{"formula": "tetragonal NbCsNa2O4", "sg": "I-42m", "case": "biaxial ε∥ = -1%, (001) plane", "xc": "vdW-DF3-opt2", "remark": "without LO-TO splitting", "highest optical phonon frequency at Γ [cm⁻¹]": 792}
{"formula": "rhombohedral gallium antimonide", "sg": "R-3m", "xc": "PET-OMAD-S (machine-learned potential)", "remark": "without LO-TO splitting", "highest optical phonon frequency at Γ [cm⁻¹]": 238, "measured": "GaSb (F-43m): highest zone-centre phonon = 226 cm⁻¹ (by Raman scattering, on a bulk sample)"}
{"formula": "CaC2-type yttrium dicarbide", "case": "biaxial ε∥ = -2%, (001) plane", "xc": "HSE06", "remark": "without LO-TO splitting", "highest optical phonon frequency at Γ [cm⁻¹]": 1714}
{"formula": "rhombohedral Bi2S2Se", "sg": "R-3m", "xc": "HSE06+D3(BJ)", "remark": "without LO-TO splitting", "highest optical phonon frequency at Γ [cm⁻¹]": 273}
{"formula": "rhombohedral Au2InSb", "sg": "R-3m", "case": "uniaxial strain ∥ [1-100]: +2.4%", "xc": "r2SCAN", "remark": "without LO-TO splitting", "highest optical phonon frequency at Γ [cm⁻¹]": 124}
{"formula": "wurtzite gallium phosphide", "sg": "P63mc", "xc": "r2SCAN", "remark": "without LO-TO splitting", "highest optical phonon frequency at Γ [cm⁻¹]": 375, "measured": "GaP (zincblende, F-43m): highest zone-centre phonon = 365 cm⁻¹ (quoted experimental phonon frequency)"}
{"formula": "monoclinic Al5CuNi2", "sg": "Pm", "xc": "PBEsol", "remark": "without LO-TO splitting", "highest optical phonon frequency at Γ [cm⁻¹]": 464}
{"formula": "monoclinic In4S4TeSe", "sg": "C2/m", "xc": "PBEsol", "remark": "without LO-TO splitting", "highest optical phonon frequency at Γ [cm⁻¹]": 302}
{"formula": "cubic ordered Hf0.5Ti0.5Ru", "sg": "Fm-3m", "case": "biaxial ε∥ = +1.2%, (001) plane", "xc": "r2SCAN", "remark": "without LO-TO splitting", "highest optical phonon frequency at Γ [cm⁻¹]": 237}
{"formula": "rhombohedral ScKSe2", "sg": "R-3m", "xc": "r²SCAN+D3(BJ)-ATM", "remark": "without LO-TO splitting", "highest optical phonon frequency at Γ [cm⁻¹]": 283}
{"formula": "CuAuZnGeSe4", "sg": "I-4", "case": "on the lattice of CuAuZnGeS4", "xc": "PET-MAD-S 1.6 (machine-learned potential)", "remark": "without LO-TO splitting", "highest optical phonon frequency at Γ [cm⁻¹]": 314}
{"formula": "tetragonal Li2Ta3", "sg": "I4/mmm", "xc": "r2SCAN", "remark": "without LO-TO splitting", "highest optical phonon frequency at Γ [cm⁻¹]": 402}
{"formula": "monoclinic Al3PAsSb", "sg": "Cm", "case": "applied [010]–[001] shear of +6.75%", "xc": "r2SCAN", "remark": "without LO-TO splitting", "highest optical phonon frequency at Γ [cm⁻¹]": 419}
{"formula": "tetragonal Pt2FeMg", "sg": "P4/mmm", "case": "biaxial ε∥ = +1%, (001) plane", "xc": "HSE06", "remark": "without LO-TO splitting", "highest optical phonon frequency at Γ [cm⁻¹]": 301}
{"formula": "orthorhombic ZnCoHf", "sg": "Cmcm", "case": "uniaxial strain ∥ [100]: +1.5%", "xc": "HSE06", "remark": "without LO-TO splitting", "highest optical phonon frequency at Γ [cm⁻¹]": 265}
{"formula": "NiMoF6", "sg": "R-3", "xc": "r2SCAN", "remark": "without LO-TO splitting", "highest optical phonon frequency at Γ [cm⁻¹]": 616}
{"formula": "monoclinic BiAg2AsO6", "sg": "C2", "case": "uniaxial strain ∥ [100]: -1.2%", "xc": "r2SCAN", "remark": "without LO-TO splitting", "highest optical phonon frequency at Γ [cm⁻¹]": 641}
{"formula": "monoclinic PtCaAs2O8", "sg": "C2/m", "xc": "SevenNet-l3i5+D3(BJ) (machine-learned potential)", "remark": "without LO-TO splitting", "highest optical phonon frequency at Γ [cm⁻¹]": 906}
{"formula": "tetragonal PbZrHf", "sg": "P4/nmm", "case": "lattice fixed to that of HfZrSn", "xc": "PBEsol", "remark": "without LO-TO splitting", "highest optical phonon frequency at Γ [cm⁻¹]": 191}
{"formula": "MgCdZnO3", "sg": "P-3m1", "case": "-3% uniaxial strain along [0001]", "xc": "r2SCAN", "remark": "without LO-TO splitting", "highest optical phonon frequency at Γ [cm⁻¹]": 616}
{"formula": "tetragonal Ag2BeGeSe4", "sg": "I-4", "xc": "r2SCAN", "remark": "without LO-TO splitting", "highest optical phonon frequency at Γ [cm⁻¹]": 463}
{"formula": "monoclinic sodium metaborate", "sg": "Cc", "xc": "MACE-MPA-0 (machine-learned potential)", "remark": "without LO-TO splitting", "highest optical phonon frequency at Γ [cm⁻¹]": 1397}
{"formula": "rhombohedral zinc hexafluorostannate", "sg": "R-3", "xc": "r2SCAN", "remark": "without LO-TO splitting", "highest optical phonon frequency at Γ [cm⁻¹]": 617}
{"formula": "tetragonal copper gallium sulfide", "sg": "P-4m2", "case": "lattice fixed to that of CuGaSe2", "xc": "r2SCAN", "remark": "without LO-TO splitting", "highest optical phonon frequency at Γ [cm⁻¹]": 279, "measured": "unstrained CuGaS2 (chalcopyrite, I-42d): highest zone-centre phonon = 372 cm⁻¹ (Raman spectroscopy)"}
{"formula": "cubic GaAuYMg", "sg": "F-43m", "case": "uniaxial strain ∥ [110]: -1%", "xc": "r2SCAN", "remark": "without LO-TO splitting", "highest optical phonon frequency at Γ [cm⁻¹]": 219}
{"formula": "monoclinic ThSe2Cl2", "sg": "C2/m", "xc": "rVV10", "remark": "without LO-TO splitting", "highest optical phonon frequency at Γ [cm⁻¹]": 264}
{"formula": "AuGaSe2", "sg": "P-4m2", "xc": "PBEsol+D3(BJ)", "remark": "without LO-TO splitting", "highest optical phonon frequency at Γ [cm⁻¹]": 262}
{"formula": "monoclinic ordered Mg0.75Hg0.25O", "sg": "C2/m", "xc": "PET-MAD-S 1.6 (machine-learned potential)", "remark": "without LO-TO splitting", "highest optical phonon frequency at Γ [cm⁻¹]": 544}
{"formula": "B4P2AsSb", "sg": "Amm2", "case": "at 7.5 GPa", "xc": "r2SCAN", "remark": "without LO-TO splitting", "highest optical phonon frequency at Γ [cm⁻¹]": 797}
{"formula": "TlNbOBr4", "sg": "C2", "xc": "rVV10", "remark": "without LO-TO splitting", "highest optical phonon frequency at Γ [cm⁻¹]": 645}
{"formula": "hexagonal VTa4N5", "sg": "P-6m2", "xc": "PBEsol", "remark": "without LO-TO splitting", "highest optical phonon frequency at Γ [cm⁻¹]": 642}
{"formula": "Al2BNP2", "sg": "Cm", "case": "on the lattice of Ga2BNP2", "xc": "PET-MAD-S 1.6 (machine-learned potential)", "remark": "without LO-TO splitting", "highest optical phonon frequency at Γ [cm⁻¹]": 814}